DFT (PBEsol) gives triclinic ordered Cs₀.₂₅K₀.₇₅TlO [P1, triclinic] an ε(0) of 10.6.
LAK gives a substitutional silicon impurity at the cobalt site in thiospinel CuCo₂S₄ (dopant: Si, 12.5%) a density of states within about 0.4 eV of the Fermi energy of 0.398 states/eV per atom.
SevenNet-0 (machine-learned potential) predicts that a (110) slab of tetragonal Bi1 O4 Ta1 [I4₁/amd, tetragonal] (film thickness 10.5 Å) has a surface energy per unit area of 0.57 J m⁻².
DFT (PBE) gives the (010) surface of Pt6STe5 [Cm] (5.8 Å film) (remark: doubtful) a workfunction of 4.60 eV.
DFT (PBE) gives a (100) slab of low-temperature LaIr₂Si₂ (film thickness 6.2 Å) a workfunction of 4.11 eV.
HSE06@PBE predicts that a (112̄0) slab of rhombohedral Al1 O3 Y1 [R3̄c, rhombohedral] (film thickness 8.0 Å) has a calculated electronic band gap of 5.49 eV.
vdW-DF gives a sheet of MoSSe [Cm] (1 layer) a calculated electronic band gap of 1.60 eV. Experiment gives MoSSe (P3m1) a band gap of 1.96 eV (film, 1 layer, 13 K, scanning tunnelling spectroscopy).
DFT (PBE) gives a neutral silver vacancy defect in cubic Ag3 Al1 [Pm3̄m, cubic] (Al-rich environment, 32 atoms per supercell) an E_form of 0.65 eV.
SCAN predicts that the (010) surface of Si2GeN4 [P21/m] (7.4 Å film) has a valence band maximum below the vacuum level of 6.08 eV.
r2SCAN+D4 gives neutral lithium in an interstitial position in trigonal Cd1 Mg1 O3 Zn1 [P3m1, trigonal] (supercell size: 24 atoms, reference: pure elements) an E_form of 1.97 eV.
DFT (PBE) gives the (001) surface of Rh [Fm-3m] (9.5 Å film) a density of states within about 0.2 eV of the Fermi energy of 1.506 states/eV per atom.
PET-MAD-S 1.6+D3(BJ) (machine-learned potential) predicts that a sheet of Janus SnSSe [P3m1] (1 layer) has a formation energy of -0.43 eV/atom.
rev-vdW-DF2 gives monoclinic S2 Se2 Sn1 Ti1 [Cm, monoclinic] a formation energy of -0.80 eV/atom.
WC gives the (11-20) surface of WC-type VN [P-6m2] (8.1 Å film) a density of states within about 0.2 eV of the Fermi energy of 0.613 states/eV per atom.
DFT (PBEsol) predicts that monoclinic ordered Ba₀.₅Sr₀.₅Si₂ [P2/m, monoclinic] has a cell parameter a of 5.141 Å, a b-axis length of 4.021 Å and a lattice parameter c of 6.912 Å.
DFT (PBE) gives a (001) slab of B20 RhGe (film thickness 4.9 Å) (remark: doubtful: it includes the strain energy of another functional's geometry) a surface energy per unit area of 1.02 J m⁻².
PBE+D3(BJ) predicts that In3GaSe4 [Pm] has a hole effective mass m_h* harmonically averaged over directions of 0.109 m0.
r2SCAN meta-GGA predicts that a substitutional carbon impurity at the nitrogen site (site 1 of 2) in beta-Si₃N₄ (substitution level 1/16) has a maximum local spin moment of 0.391 μ_B.
DFT (PBEsol) gives RuIr [P4/mmm] a formation energy of -0.03 eV/atom.
LAK predicts that SiO2 [P6222] has a calculated electronic band gap of 5.94 eV. When SiO2 (phase not stated) is measured, the band gap is 9.0 eV (indirect).
DFT-LDA gives cubic ordered Sn₀.₈₇₅Ge₀.₁₂₅ [P4̄3m, cubic] an average volume per atom of 31.5 A^3/atom.
r2SCAN meta-GGA gives cubic C4 Ta1 W3 [Pm3̄m, cubic] a calculated electronic band gap of 0.00 eV.
revPBE predicts that a (010) slab of orthorhombic B2 Fe1 Ni1 [Pmn2₁, orthorhombic] (film thickness 10.2 Å) (remark: doubtful) has a density of states within about 0.2 eV of the Fermi energy of 0.633 states/eV per atom.
PBE+D3 predicts that a neutral aluminum vacancy defect in tetragonal Al1 F4 K1 [P4/mbm, tetragonal] (24 atoms/cell) has a net spin magnetisation per cell of 3 μ_B and a maximum local spin moment of 0.724 μ_B.